compound & space group & case & lab value & functional & remark & result \\
\hline
MnPtO$_4$ & C2/m, No. 12 & - & - & BEEF-vdW & - & calculated band gap 0.9 eV \\
Co$_3$Si & Pm$\bar{3}$m, No. 221 & ferromagnetic & - & HSE06 hybrid DFT & - & magnetic moment 1.3 μB/atom \\
USn & Pm$\bar{3}$m, No. 221 & - & - & r2SCAN meta-GGA & - & magnetic moment 1.8 μB/atom \\
SrAu$_2$Ga$_2$ & P4/nmm, No. 129 & P = 2 GPa & - & HSE06 hybrid DFT & - & volume 21 Å³/atom \\
Sc$_3$Ga & P6$_3$/mmc, No. 194 & - & - & r2SCAN meta-GGA & - & lattice constant a 6.246 Å; lattice constant c 4.986 Å; density 4.034 g/cm³; mean distance to the nearest neighbour 3.021 Å; shortest distance from Ga to another atom 3.040 Å \\
Hf4WN4 & I4/m & +3.6% biaxial strain in the (100) plane, other dimensions held & - & GGA-PBEsol & - & density of states within about 0.2 eV of the Fermi level 0.219 states/eV per atom; energy relative to the unstrained cell 57.08 meV/atom; mean in-plane stress, positive in tension 19.31 GPa \\
TaSnSi$_4$CGe$_5$ & R3, No. 146 & - & - & GGA-PBEsol & - & reflectance at 589 nm 56.39 %; refractive index at 589 nm 3.987; extinction coefficient at 589 nm 3.421; refractive index at 193 nm 0.879; extinction coefficient at 193 nm 2.509 \\
CuAu-ordered InGaP2 & P-4m2 & - & - & r2SCAN meta-GGA & - & shear modulus (Hill average) 43.62 GPa; Young's modulus (Hill average) 110.1 GPa; elastic constant C11 142.9 GPa; elastic constant C12 29.76 GPa; elastic constant C13 57.98 GPa \\
ordered GeS$_{0.25}$Se$_{0.75}$ & Pm, No. 6 & - & GeS0.25Se0.75 (alloy, Pnma): band gap = 1.27 eV (nanostructure, diffuse reflectance) & GW (G0W0@PBE) & - & calculated band gap 1.3 eV \\
RbHgTlCl$_6$ & P312, No. 149 & - & - & GGA-PBEsol & - & electron effective mass 0.75 m_e \\
In$_3$Al$_2$PSb$_4$ & C2, No. 5 & (001)-plane biaxial strain: +3%, cell clamped out of plane & - & r2SCAN meta-GGA & - & electron effective mass 0.04 m_e \\
CoAg$_6$Al & P4/mmm, No. 123 & (001)-plane biaxial strain: +2.25%, cell clamped out of plane & - & TM & - & density of states within about 0.4 eV of the Fermi level 0.393 states/eV per atom; largest spin moment on one atom 1.881 μB \\
C18H10F6 & P-1 & at 2 GPa & - & HSE06+D3 & - & calculated band gap 1.9 eV \\
Ba2InBiO6 & P4/mmm & P4/mmm order with 67% unlike pairs & - & PET-OMat-S+D3(BJ) (machine-learned potential) & - & volume 16 Å³/atom \\
C$_{24}$H$_{15}$F$_6$O$_8$PS$_8$ & P$\bar{1}$, No. 2 & - & - & ωB97X & doubtful & calculated band gap 3.3 eV \\
Co$_2$PdGeSi$_2$ & P4/mmm, No. 123 & P = 12 GPa & - & optB86b-vdW & - & reflectance at 589 nm 52.29 %; refractive index at 589 nm 2.572; extinction coefficient at 589 nm 2.967; refractive index at 193 nm 2.377; extinction coefficient at 193 nm 2.991 \\
VWAl & P3m1, No. 156 & - & - & r2SCAN meta-GGA & - & lattice constant a 4.355 Å; lattice constant c 2.683 Å; density 9.866 g/cm³; mean distance to the nearest neighbour 2.638 Å \\
Ir$_4$Cu & I4/m, No. 87 & - & - & PBEsol+SOC & - & calculated band gap 0.0 eV \\
CuAl$_6$ & C2/m, No. 12 & P = 10 GPa & - & r2SCAN meta-GGA & - & density of states within about 0.2 eV of the Fermi level 0.287 states/eV per atom \\
ZrMn$_2$Zn$_3$ & P4/mmm, No. 123 & biaxial ε$_∥$ = -1%, (001) plane & - & N12 & - & density of states within about 0.4 eV of the Fermi level 0.786 states/eV per atom; largest spin moment on one atom 3.015 μB \\
MoPtTi & Cmmm, No. 65 & - & - & GGA-PBEsol & - & volume 15 Å³/atom \\
W$_2$Co$_3$PtNi$_2$ & Pmm2, No. 25 & -0.75% [001] uniaxial strain & - & HSE06 hybrid DFT & - & volume 12 Å³/atom \\
NbW & P4/mmm & - & - & PET-OMAD-S (machine-learned potential) & - & formation energy 0.0 eV/atom \\
Zr2V3Cr & R-3m & - & - & HSE06 hybrid DFT & doubtful: it includes the strain energy of another functional's geometry & formation energy 0.2 eV/atom \\
Fe$_{14}$CoNi & I4/mmm, No. 139 & biaxial ε$_∥$ = +2%, (001) plane & - & GGA-PBEsol & - & magnetic moment 2.3 μB/atom \\
HfScAl & P6$_3$/mmc, No. 194 & - & - & MACE-MPA-0 (machine-learned potential) & - & volume 20 Å³/atom \\
NiPtIr12 & P-1 & - & - & r2SCAN meta-GGA & - & density 21.60 g/cm³; mean distance to the nearest neighbour 2.685 Å; lattice constant a 4.689 Å; lattice constant b 5.433 Å; lattice constant c 8.558 Å; mean distance from the Ir site to its 12 nearest neighbours 2.709 Å \\
Y$_2$Ni$_3$AlGe$_4$ & P$\bar{4}$m2, No. 115 & - & - & GGA-PBEsol & without LO-TO splitting & highest zone-center phonon 341 cm-1 \\
Mg8SeTe7 & Fmm2 & - & - & HSE06 hybrid DFT & - & calculated band gap 3.1 eV \\
MgTi$_4$Ag$_2$Zn & R$\bar{3}$m, No. 166 & - & - & HSE06 hybrid DFT & doubtful & bulk modulus 96 GPa \\
ordered Al$_{0.5}$Ga$_{0.5}$Se & Cm, No. 8 & - & - & rVV10 & - & electron effective mass 0.12 m_e \\
In$_3$AlAs$_2$Sb$_2$ & P3m1, No. 156 & - & - & MACE-MPA-0 (machine-learned potential) & - & bulk modulus 45 GPa \\